Calculated properties

Task: estimate the r2SCAN meta-GGA result for AlAu<sub>2</sub>Lu<sub>2</sub> in P4/mbm.
Answer: density 12.03 g/cm³, energy above competing phases 91 meV/atom, cohesive energy 4.61 eV/atom and states at Fermi level 0.48 per eV per atom

Task: estimate the HSE06 hybrid DFT result for MnNiO<sub>6</sub>Te in P4<sub>2</sub>nm.
Answer: formation energy -1.31 eV/atom

Task: estimate the r2SCAN meta-GGA result for CaCuF<sub>7</sub>Na<sub>2</sub> in Imma.
Answer: density 3.22 g/cm³, energy above competing phases 40 meV/atom and cohesive energy 4.15 eV/atom

Task: estimate the r2SCAN meta-GGA result for ordered Zr<sub>0.9</sub>Ti<sub>0.1</sub> in Amm2.
Answer: net magnetic moment 0.00 μB/atom

Q: What does r2SCAN meta-GGA give for AlCs<sub>2</sub>LuO<sub>4</sub> in P2<sub>1</sub>?
A: The volume is 19.9 Å³/atom.

Task: estimate the r2SCAN+rVV10 result for Ba<sub>2</sub>BiLaO<sub>6</sub> in C2/m.
Answer: density 7.07 g/cm³, energy above competing phases -67 meV/atom and cohesive energy 5.48 eV/atom

Task: estimate the r2SCAN+rVV10 result for Cl<sub>2</sub>LiTl in I4/mcm.
Answer: density 5.00 g/cm³, energy above competing phases 40 meV/atom and cohesive energy 3.28 eV/atom

Q: What does a learned potential, on a structure that the potential relaxed and DFT didn't give for NbB3 in Cm?
A: The volume by a learned potential, on a structure that it relaxed and DFT didn't is 8.75 Å³ per atom, the formation energy by a learned potential, on a structure that it relaxed and DFT didn't is -0.452 eV per atom and the energy above rivals by a learned potential, on a structure that it relaxed and DFT didn't is 122 meV per atom.

Task: estimate the r2SCAN meta-GGA result for HfMnPt<sub>2</sub> in I4/mmm.
Answer: density 15.91 g/cm³, energy above competing phases 53 meV/atom, cohesive energy 6.18 eV/atom and states at Fermi level 0.26 per eV per atom

Task: estimate the HSE06 hybrid DFT result for KORb in P-43m.
Answer: theoretical least direct gap 2.88 eV

Q: What does r2SCAN+rVV10 give for Cl<sub>2</sub>O<sub>6</sub>Te<sub>5</sub>Th<sub>6</sub> in I4mm?
A: The theoretical least direct gap is 0.41 eV.

Q: What does DFT (PBE) give for As<sub>2</sub>CoFeNa in P2<sub>1</sub>/m?
A: The density is 5.11 g/cm³, the energy above competing phases is 33 meV/atom, the cohesive energy is 3.67 eV/atom and the states at Fermi level is 0.45 per eV per atom.

Q: What does HSE06 hybrid DFT give for ordered Cs<sub>1.5</sub>K<sub>0.5</sub>O in R-3m?
A: The volume is 33.6 Å³/atom.

Q: What does DFT (PBE) give for Ru3Sn7 in Im-3m?
A: The net magnetic moment is 0.00 μB/atom.

Q: What does r2SCAN+rVV10 give for Br<sub>8</sub>Ga<sub>2</sub>Hg<sub>5</sub> in P-1?
A: The net magnetic moment is 0.00 μB/atom.

Q: What does r2SCAN+rVV10 give for AsSU in I4/mmm?
A: The volume is 21.1 Å³/atom.
Measurements on AsSU (P4/nmm) find a volume of 20.41 Å³/atom (diffraction).

Q: What does HSE06 hybrid DFT give for double perovskite Ba<sub>2</sub>BiO<sub>6</sub>Y?
A: The theoretical least direct gap is 3.84 eV.

Q: What does r2SCAN meta-GGA give for F<sub>8</sub>PdSn in C2/m?
A: The theoretical band gap is 1.06 eV.

Task: estimate the r2SCAN+rVV10 result for Br<sub>4</sub>ClCsSr<sub>2</sub> in I4/mcm.
Answer: density 4.21 g/cm³ and cohesive energy 3.92 eV/atom

Q: What does DFT (PBE) give for BiCu<sub>2</sub>LaS<sub>4</sub> in Pc?
A: The volume is 20.7 Å³/atom.

Task: estimate the DFT (PBE) result for Cl<sub>3</sub>Ti in P-1.
Answer: formation energy -1.65 eV/atom
As measured, Cl3Ti (phase not stated) has a formation enthalpy of -172.3 kcal/mol (298 K, reduction equilibria).

Task: estimate the DFT (PBE) result for sulvanite-type Cu3TaS4 in P-43m.
Answer: volume 21.4 Å³/atom

Q: What does r2SCAN+rVV10 give for Cs3Mo2Cl9 in R3m?
A: The volume is 28.4 Å³/atom.
Experimentally, Cs3Mo2Cl9 (P63/mmc) has a volume of 29.37 Å³/atom (diffraction).

Q: What does HSE06 hybrid DFT give for BaCuS<sub>3</sub>Sc in Cmcm?
A: The theoretical band gap is 1.81 eV.
Measurements on it find an optical gap of 2.06 eV (at an unstated temperature, by diffuse reflectance, on a powder).